Computed values

Experimentally, KBiS2 (R-3m) has a band gap of 1.55 eV (powder, diffuse reflectance).
Task: estimate the GGA-PBEsol result for potassium bismuth sulfide (No. 166).
Answer: calculated bandgap energy 1.3 eV